Calculated properties

## Sc2S2Se (100) surface (Immm), 7.4 Å thick
DFT-HSE06 results
computed VBM–CBM gap: 2.12 eV

## Sn5Si4Ge (Cm)
DFT-PBEsol results
formation energy per atom: 0.12 eV/atom

## Sn4Au3Ba2As (P-4m2), neutral V(Sn) (site 2 of 3), pure-element reservoirs, 30-atom supercell
r2SCAN+SOC results
remark: doubtful: it includes the strain energy of another functional's geometry
energy of formation: 1.03 eV

## IrRh3 (I4/mmm), (100) surface, 9.5 Å film
DFT-r2SCAN results
E_surf: 2.80 J m-2

## Ni2MgO4 (Cmcm)
PBEsol+DMFT results
largest local d moment surviving at long times in the paramagnet: 0.834 μB
largest unscreened (instantaneous) d-shell local moment: 1.410 μB

## neodymium phosphide (001) surface (Fm-3m), 5.8 Å thick
DFT-HSE06 results
net spin moment: 1.50 μB per atom

## Cs2AgCoCl6 (P-3m1)
DFT-PBEsol results
formation energy per atom: -1.21 eV/atom

## monoclinic TaBiBa2O6, As(Bi), 1 of 4 replaced
BEEF-vdW results
computed largest gap near EF: 3.105 eV
computed E_LUMO − E_HOMO: 3.105 eV
experiment: TaBiBa2O6 (R-3): band gap = 3.2 eV (film, 40 nm, optical absorption)

## MgZnW2O8 (P2)
DFT-PBEsol results
hole conductivity effective mass (directional harmonic mean): 2.271 m_e
mixing enthalpy with respect to P2/c ZnWO4 and P2/c MgWO4: -0.556 meV atom⁻¹

## Ga2La5 (110) surface (Ibam), 14.0 Å thick
DFT-r2SCAN results
mean nearest-neighbour (NN) spacing: 3.163 Å
z_max − z_min of the slab's atomic positions: 13.44 Å
shortest interatomic contact: 3.053 Å

## La2Pt3MnSi4 (P-4m2)
DFT-r2SCAN results
atomic volume: 18.4 Å³ per atom

## K4Ag2SbBi (Amm2)
DFT-PBEsol results
polycrystalline transverse sound velocity: 1.478 km/s
Debye characteristic temperature from elastic data: 151.8 K

## SnGeO4 (Cmmm), Al substituting for Sn, 25% Al
MS0 results
computed largest gap near EF: 2.168 eV
computed E_LUMO − E_HOMO: 0.000 eV

## Fe6ZrP4 (P-6m2), neutral V(Fe) (4-fold site), pure-element reservoirs, 33-atom supercell
WC results
remark: doubtful: it includes the strain energy of another functional's geometry
energy of formation: 1.35 eV

## ScSr2O3F (P4/nmm)
r2SCAN+D3(BJ)-ATM results
remark: doubtful: it includes the strain energy of another functional's geometry
formation energy per atom: -3.62 eV/atom

## MoHfTi2C4 (010) surface (C2/m), 7.7 Å thick
DFT-HSE06 results
remark: doubtful: it includes the strain energy of another functional's geometry
E_surf: 3.39 J m-2